First-principles data

compound & symmetry & case & experimental value & method & remark & ω_max(Γ) [cm⁻¹] \\
\hline
Al1 Ga1 N1 P1 & #156 & - & - & DFT-PBEsol & without LO-TO splitting & 705 \\
Al1 As1 P1 Sb1 & #9 & - & - & MACE-MPA-0 (machine-learned potential) & without LO-TO splitting & 347 \\
ordered InAs0.75Sb0.25 & #160 & - & - & DFT (LDA) & without LO-TO splitting & 220 \\
ordered Mg0.2Cd0.8O & #82 & -0.75% strain applied along the [001] axis & - & PBEsol0+SOC & without LO-TO splitting & 526 \\
rock-salt InN & Fm-3m & -2.4% biaxial strain in the (110) plane & InN (F-43m): highest zone-centre phonon 457 cm⁻¹ (film, Raman scattering) & PET-OMAD-S (machine-learned potential) & without LO-TO splitting & 373 \\
Ag2 Ba1 Pt1 Si1 & #107 & - & - & PET-OMAD-S (machine-learned potential) & without LO-TO splitting & 357 \\
H2 Hf1 Se1 & #160 & -1.5% (0001) biaxial strain & - & hybrid DFT (HSE06) & without LO-TO splitting & 1487 \\
L12 TiPt3 & Pm-3m & on the lattice of HfPt3 & - & DFT-PBEsol & without LO-TO splitting & 147 \\
C4 Ge1 Si4 Ta1 & #8 & - & - & DFT (r2SCAN) & without LO-TO splitting & 820 \\
Ba2 Ca1 Te3 & #164 & - & - & PET-OMat-S (machine-learned potential) & without LO-TO splitting & 176 \\
Nb1 O4 Sr2 & #139 & under 10 GPa pressure & - & HISS & without LO-TO splitting & 720 \\
Rh2 Sr1 Zr1 & #123 & - & - & hybrid DFT (HSE06) & without LO-TO splitting & 216 \\